Calculated properties

SevenNet-l3i5 (machine-learned potential) run on intermetallic Ti5Ir (Cmmm, No. 65) finished: compression modulus = 122 GPa
HISS run on CoNi7 (Fm-3m) finished: volume per atom = 11.3 A^3/atom
LDA run on ZrTiS4 (zirconium titanium sulfide) (Imma, No. 74) finished: alloy formation enthalpy from the Fd-3m parent compounds TiS2 and ZrS2 = 15.14 meV atom⁻¹
PBEsol run on Au2B (gold boride) (Pnnm, No. 58) finished: N(E) within ~0.4 eV of EF = 0.330 states/eV per atom, largest normal-mode wavenumber at the simulation cell's Brillouin-zone center = 539.9 cm⁻¹
r2SCAN run on CdBeSSe (Pmn21), +2.4% biaxial strain in the (001) plane finished: calculated minimum direct band gap = 2.418 eV
SOGGA run on intermetallic Pt3Cu (I4/mmm, No. 139) finished: volume per atom = 14.0 A^3/atom
r2SCAN run on α-quartz SiO2 (P3221, No. 154), at 4.5 GPa (remark: without LO-TO splitting) finished: maximum zone-center phonon frequency (no LO-TO splitting) = 1157 cm⁻¹; vs measured: SiO2 (P3221) at ambient pressure: highest zone-centre phonon 1157 cm⁻¹ (1.5 K, infrared reflectivity fit)
PET-OMat-S (machine-learned potential) run on KZnSb (F-43m) finished: volume per atom = 29.0 A^3/atom; vs measured: KZnSb (P63/mmc): volume 31.24 Å³/atom (diffraction)
SOGGA run on Hg3NCl3 (Pm, No. 6) (remark: doubtful) finished: ΔEf = -0.14 eV/atom
PBEsol run on intermetallic CaAu2AgZn2 (P-3m1, No. 164) finished: compression modulus = 77 GPa
PBEsol run on CsCu4S3 (P4/mmm) finished: volume per atom = 18.0 A^3/atom
HSE06 run on PbRuTeO6 (P312, No. 149), at 10 GPa (remark: without LO-TO splitting) finished: maximum zone-center phonon frequency (no LO-TO splitting) = 718 cm⁻¹
HSE06 run on PbGeSe2 (P4/nmm, No. 129) finished: volume per atom = 26.8 A^3/atom
r2SCAN run on intermetallic GdYIr3Ga (R3m, No. 160) finished: magnetic moment per atom = 1.19 μ_B/atom
evGW0@r2SCAN run on BaSiN2 (I-42d, No. 122) finished: calculated band gap = 3.29 eV; vs measured: BaSiN2 (Cmce): band gap 4.1 eV (powder, diffuse reflectance)
LDA run on GePb2C2Sn (P3m1) (remark: doubtful: it includes the strain energy of another functional's geometry) finished: ΔEf = 1.02 eV/atom